DFT results

According to HSE06, Sc2CuGa3 in P3m1 has a volume of 17.4 Å³/atom.
At the GGA-PBEsol level, full-Heusler Co2FeAl ((110) in-plane biaxial strain of +2.4%) shows a magnetic moment of 1.24 μB/atom. Measurements on unstrained Co2FeAl (Fm-3m) find a saturation moment per atom of 1.317 μB.
At the MACE-MPA-0 (machine-learned potential) level, Li5PO in P4/mmm shows a lowest optical phonon at the zone centre (negative if imaginary) of 172.2 cm⁻¹.
According to MACE-MPA-0 (machine-learned potential), Sn3Bi4 in P-43m (at 2 GPa) has a volume of 36.4 Å³/atom.
According to PBEsol+SOC, MoCoSi in P4/nmm (remark: doubtful: it includes the strain energy of another functional's geometry) has an energy relative to the Pnma structure of 83.09 meV/atom.
According to vdW-DF-cx, Ge7Si4C3 in R3m has a theoretical band gap of 0.00 eV.
According to WC+SOC, yuanjiangite (AuSn) has a density of states within about 0.2 eV of the Fermi level of 0.336 states/eV per atom and a mean Fermi velocity of 11.06 10⁵ m/s.
According to GGA-PBEsol, ZrCu4Mg in F-43m has a lowest optical phonon at the zone centre (negative if imaginary) of 114.9 cm⁻¹.
At the HSE06+D3 level, CHN in I4mm (at 4 GPa) shows a lattice constant a of 3.860 Å, a lattice constant c of 4.142 Å, a density of 1.455 g/cm³ and a mean distance to the nearest neighbour of 1.104 Å.
According to rVV10, C18H12Br4 in P-1 (remark: without LO-TO splitting) has a highest zone-center phonon of 3128 cm-1.
According to r²SCAN, ScCu3P2 in P-3m1 (in the unit cell of YCu3P2) has a bulk modulus of 90 GPa.
At the GGA-PBEsol level, Cd3Zn5Se4Te4 in R3m (uniaxial strain ∥ [0001]: -2.25%) (remark: doubtful: the gap is so narrow that the bands may be crossed or inverted) shows a theoretical band gap of 0.12 eV.
At the HSE06 level, Pb2LaTaO6 in R-3 shows a formation energy of -2.39 eV/atom.
According to r²SCAN+D3(BJ), ordered Hf0.75Zr0.25Se2 in R-3m has a volume of 25.8 Å³/atom.
According to r²SCAN, Rh7Zn in Fm-3m has a volume of 13.7 Å³/atom.
According to PET-MAD-S 1.6 (machine-learned potential), In7GaAs5Sb3 in R3m has a volume of 30.0 Å³/atom.